Calculated properties

Q: What does GGA-PBEsol give for cubic intermetallic NbCu7 (space group Fm-3m)?
A: The DOS near EF (about ±0.2 eV) is 0.676 states/eV per atom, the electron spin polarization in an energy window around EF is 22.51 %, the Hill-averaged shear modulus GH is 58.33 GPa, the modulus of elasticity (Hill average) is 156.0 GPa, the single-crystal elastic constant C11 is 202.0 GPa and the single-crystal elastic constant C12 is 138.9 GPa.

Q: What does WC give for hexagonal intermetallic Nb2NiAl3 (space group P6_3/mmc) (remark: doubtful: it includes the strain energy of another functional's geometry)?
A: The ΔEf is -0.52 eV per atom.

Q: What does r²SCAN give for monoclinic Cd2Sn2PSb3 (space group C2) ((001) plane strained biaxially by -2.4%)?
A: The cell length a is 13.71 Å, the b is 6.281 Å, the length of lattice vector c is 6.502 Å, the volumetric mass density is 5.655 g/cm^3, the average distance from each atom to its closest neighbor is 2.640 Å and the shortest Sn–neighbor distance in the first coordination shell is 2.539 Å.

Task: estimate the HISS result for tetragonal intermetallic Pu2Pt2Sn (space group P4/mbm).
Answer: calculated band gap 0.00 eV

Q: What does PET-OMat-S (machine-learned potential) give for rhombohedral yttrium cobalt titanium oxide Y2CoTiO6 (space group R-3)?
A: The atomic volume is 11.9 Å³/atom.

Q: What does GW (G0W0 from r2SCAN) give for tetragonal LiCa4TaNb2O12 (space group I4/mmm)?
A: The calculated band gap is 4.19 eV.

Task: estimate the r2SCAN+rVV10 result for tetragonal Li2Bi2ZrO4Se2 (space group I4/mmm) (remark: doubtful: it includes the strain energy of another functional's geometry).
Answer: ΔEf -1.89 eV per atom

Experiment gives FeCoRuGe (F-43m) a saturation moment per atom of 1.25 μB (5 K, isothermal magnetisation).
Q: What does N12 give for trigonal iron cobalt ruthenium germanide FeCoRuGe (space group P3m1) (ordered P3m1 structure with 67% unlike-atom pairs)?
A: The net magnetization is 1.12 μB per atom.

Task: estimate the vdW-DF-C09 result for tetragonal calcium bismuth oxide Ca4Bi2O (space group I4/mmm) (sheared by +2.4% between the [001] and [100] axes).
Answer: harmonic mean of the directional hole effective masses 0.191 m_0, ΔE vs. the undeformed cell 1.123 meV atom⁻¹ and shearing stress 0.585 GPa

Q: What does r²SCAN give for CePt4In (space group F-43m) (+2% biaxial strain in the (001) plane)?
A: The DOS near EF (about ±0.2 eV) is 0.806 states/eV per atom, the ΔE vs. the undeformed cell is 9.566 meV atom⁻¹ and the average in-plane stress (tensile positive) is 3.944 GPa.

Q: What does GGA-PBEsol give for Ti6Co5Ir (space group Immm) (+2% uniaxial strain along [010], other dimensions held)?
A: The average distance from each atom to its closest neighbor is 2.565 Å, the shortest Ir–neighbor distance in the first coordination shell is 2.618 Å and the maximum distance from Ir to its first-shell neighbors is 3.027 Å.

Task: estimate the r²SCAN result for monoclinic intermetallic RuCo2Ni (space group Cm) ((010) plane strained biaxially by +4.5%).
Answer: net magnetization 1.27 μB per atom

Q: What does DD-PBE0 give for GeH3BCl5AsSi (space group P21/m) (at 1 GPa)?
A: The calculated band gap is 4.90 eV.

Q: What does r²SCAN give for orthorhombic intermetallic Ba5ZnCd5 (space group Amm2) ((001) plane strained biaxially by -1%)?
A: The maximum distance from Zn to its first-shell neighbors is 2.845 Å and the lattice strain Δd/d0 of the (001) planes is 1.038 %.

Q: What does PBEsol+DMFT give for tetragonal titanium cobalt arsenide TiCo5As (space group P4/mmm)?
A: The max. long-lived d moment (PM state) is 0.604 μB, the maximum instantaneous local moment of a d shell is 1.601 μB and the quasiparticle mass renormalisation is 1.775.

Task: estimate the GGA-PBEsol result for tetragonal yttrium bismuth sulfide Y2BiS2 (space group I4/mmm).
Answer: minimum optical phonon frequency ω_min at the Γ point (imaginary modes negative) 27.65 cm⁻¹